Computed values

cubic perovskite TiSrO3, +2.4% (110) biaxial strain by PBE → lowest ω_opt(Γ) (< 0 if imaginary) -229.6 1/cm
cubic TiSnBa2O6 (Fm-3m, cubic), -2% (001) biaxial strain by PBE → lowest ω_opt(Γ) (< 0 if imaginary) 91.56 1/cm, ε∞ (isotropic average) 5.269, n∞ (orientational average) 2.295, signed birefringence (nε − nω) -0.004
AlPO4 (I-4) by r²SCAN → lowest ω_opt(Γ) (< 0 if imaginary) 126.9 1/cm, ε∞ (isotropic average) 2.093, n∞ (orientational average) 1.447, signed birefringence (nε − nω) 0.003 [lab value: AlPO4 (P3221): electronic permittivity 2.35 (along c, optical value quoted from Weber's handbook); AlPO4 (berlinite, P3121): refractive index 1.524 (mean of ordinary and extraordinary indices, wavelength not clearly stated)]
monoclinic TiAl2Ba3O8 (Cm, monoclinic) by MACE-MPA-0 (machine-learned potential) → lowest ω_opt(Γ) (< 0 if imaginary) 59.60 1/cm
3R-MoS2 (R3m), -1.5% biaxial strain in the (0001) plane by GFN1-xTB (tight binding) (remark: doubtful: it relaxed to a cell whose proportions differ from the given one's by over 8%) → lowest ω_opt(Γ) (< 0 if imaginary) 245.4 1/cm
rhombohedral ZnCdAsI (R3m, rhombohedral), -3% (0001) biaxial strain, out-of-plane dimension fixed by PBEsol → lowest ω_opt(Γ) (< 0 if imaginary) 33.74 1/cm
rhombohedral Cu3TeS3Cl (R3m, rhombohedral), +1% (11-20) biaxial strain by PBE → lowest ω_opt(Γ) (< 0 if imaginary) 54.00 1/cm
tetragonal Co6WTi (P4/mmm, tetragonal) by EAM (force field) → lowest ω_opt(Γ) (< 0 if imaginary) 127.3 1/cm
orthorhombic YRbOS (Pmm2, orthorhombic) by PBEsol → lowest ω_opt(Γ) (< 0 if imaginary) 44.96 1/cm, ε∞ (isotropic average) 3.601
TaNbN2 (Imm2) by PBEsol → lowest ω_opt(Γ) (< 0 if imaginary) 196.5 1/cm
rhombohedral Cd2AsCl (R3m, rhombohedral), +1.6% (0001) biaxial strain by WC → lowest ω_opt(Γ) (< 0 if imaginary) 12.54 1/cm
tetragonal MnSi2 (I4/mmm, tetragonal) by LDA → lowest ω_opt(Γ) (< 0 if imaginary) 281.9 1/cm
InBP2 (P-4m2), +2% biaxial strain in the (001) plane by PBE+D4 → lowest ω_opt(Γ) (< 0 if imaginary) 112.8 1/cm
Au2C3I (R-3m) by SevenNet-l3i5 (machine-learned potential) → lowest ω_opt(Γ) (< 0 if imaginary) 77.87 1/cm
rhombohedral Bi2Te3 (R-3m, rhombohedral) by GFN1-xTB (tight binding) → lowest ω_opt(Γ) (< 0 if imaginary) 46.07 1/cm
monoclinic Zn2CdSnO4 (Pm, monoclinic) by MACE-MPA-0 (machine-learned potential) → lowest ω_opt(Γ) (< 0 if imaginary) 57.53 1/cm